Simulation summary

[PBEsol] zirconium dialuminide in #191: DOS within ~0.2 eV of E_F = 0.396 states/eV per atom, mean magnitude of the group velocity on the Fermi surface = 6.281 10⁵ m/s
[LDA] HgScAu₂Si₂ in #187: DOS within ~0.2 eV of E_F = 0.312 states/eV per atom
[AM05] Nb₂Ru₂CN₃ in #10: DOS within ~0.2 eV of E_F = 0.439 states/eV per atom
[r²SCAN+SOC] VTi₂Se₄Te₂ in #12: DOS within ~0.2 eV of E_F = 0.448 states/eV per atom, largest atomic spin magnetic moment = 1.629 Bohr magnetons, highest atom-resolved orbital moment m_L in absolute value = 0.030 Bohr magnetons
[PBEsol+SOC] Cu3Au-type MnPt₃, under biaxial strain of -1% in the (111) plane: DOS within ~0.2 eV of E_F = 0.855 states/eV per atom, largest atomic spin magnetic moment = 3.680 Bohr magnetons, highest atom-resolved orbital moment m_L in absolute value = 0.019 Bohr magnetons [experiment: unstrained MnPt3 (Pm-3m): ordered moment 3.6 μB (for Mn, 77 K, neutron diffraction with magnetization)]
[PBEsol] CrMn2Ru in Fm-3m (remark: doubtful): DOS within ~0.2 eV of E_F = 0.866 states/eV per atom, mean magnitude of the group velocity on the Fermi surface = 2.213 10⁵ m/s, spin polarization near the Fermi level = 71.38 %, polycrystalline shear modulus in the Voigt-Reuss-Hill approximation = 70.32 GPa, Young's modulus E in the Hill approximation = 185.4 GPa, single-crystal elastic constant C11 = 219.6 GPa
[HSE06] Ti₄BN₃ in #221: DOS within ~0.2 eV of E_F = 0.257 states/eV per atom
[HSE06] Mn₄Pd₃Ni in #123: DOS within ~0.2 eV of E_F = 0.226 states/eV per atom, spin polarization near the Fermi level = -5.16 %, largest atomic spin magnetic moment = 4.448 Bohr magnetons
[HSE06] Ti₂TaNbN₄ in #156: DOS within ~0.2 eV of E_F = 0.261 states/eV per atom
[PBEsol] BaVN₃ in #63, at p = 8 GPa: DOS within ~0.2 eV of E_F = 0.235 states/eV per atom
[N12] RhCu₇ in #123: DOS within ~0.2 eV of E_F = 0.402 states/eV per atom
[WC+SOC] SnGe in P-3m1: DOS within ~0.2 eV of E_F = 0.234 states/eV per atom, mean magnitude of the group velocity on the Fermi surface = 4.291 10⁵ m/s
[vdW-DF-cx] Y3ScPt4 in P4/mmm (remark: doubtful): DOS within ~0.2 eV of E_F = 0.511 states/eV per atom
[WC] MgSnTe₂ in #166, at p = 2 GPa: DOS within ~0.2 eV of E_F = 0.029 states/eV per atom
[HSE06] Hf4CoAg in P4/mmm: DOS within ~0.2 eV of E_F = 0.405 states/eV per atom, spin polarization near the Fermi level = -30.63 %, largest atomic spin magnetic moment = 1.713 Bohr magnetons
[HISS] L12 AuPd₃: DOS within ~0.2 eV of E_F = 0.688 states/eV per atom, mean magnitude of the group velocity on the Fermi surface = 4.359 10⁵ m/s
[TM] NiB₄ in #166: DOS within ~0.2 eV of E_F = 0.162 states/eV per atom
[PBEsol] SrMgPdGe₂ in #119, sheared by +1.5% between the [100] and [001] axes: DOS within ~0.2 eV of E_F = 0.335 states/eV per atom, strain energy E_s = 0.716 meV/atom, shear stress = 0.749 GPa
[HSE06] Zr₆CoSe₂ in #189: DOS within ~0.2 eV of E_F = 0.425 states/eV per atom
[r²SCAN+SOC] MgTi2Ta in Cmmm, on the lattice of MgSc2Ta: DOS within ~0.2 eV of E_F = 0.850 states/eV per atom, mean magnitude of the group velocity on the Fermi surface = 2.329 10⁵ m/s
[SG4] CaAu₄Ag₂ in #139: DOS within ~0.2 eV of E_F = 0.320 states/eV per atom
[r²SCAN+rVV10] TaCo₂In in #225: DOS within ~0.2 eV of E_F = 0.208 states/eV per atom, mean magnitude of the group velocity on the Fermi surface = 4.940 10⁵ m/s, spin polarization near the Fermi level = 91.65 %, largest atomic spin magnetic moment = 1.183 Bohr magnetons
[HISS] Ga₃AlN₂Sb₂ in #160: DOS within ~0.2 eV of E_F = 0.223 states/eV per atom
[r²SCAN+SOC] W3MoAl2C2 in P3m1: DOS within ~0.2 eV of E_F = 0.593 states/eV per atom
[MGGAC] ReNiPdSe₆ in #149, fixed MnNiPdSe₆ cell: DOS within ~0.2 eV of E_F = 0.808 states/eV per atom
[LDA] Pt₇Ni in #225, +2% biaxial strain in (001), no Poisson relaxation: DOS within ~0.2 eV of E_F = 1.854 states/eV per atom, spin polarization near the Fermi level = -24.56 %, largest atomic spin magnetic moment = 0.869 Bohr magnetons
[PBEsol] Lu₃NbN₄ in #65, fixed Sc₃NbN₄ cell: DOS within ~0.2 eV of E_F = 0.219 states/eV per atom
[SCAN] InGaBi₂ in #156: DOS within ~0.2 eV of E_F = 0.095 states/eV per atom
[r²SCAN+SOC] tetraindium tritelluride in #166: DOS within ~0.2 eV of E_F = 0.460 states/eV per atom
[TPSS] Ti₃PtN in #221, fixed Cr₃PtN cell: DOS within ~0.2 eV of E_F = 0.696 states/eV per atom
[HSE12] L10 AuCu, uniaxially strained by -2.4% along [001]: DOS within ~0.2 eV of E_F = 0.196 states/eV per atom
[HISS] D022 VPd₃, under biaxial strain of -2% in the (001) plane: DOS within ~0.2 eV of E_F = 0.330 states/eV per atom, spin polarization near the Fermi level = -18.14 %, largest atomic spin magnetic moment = 2.409 Bohr magnetons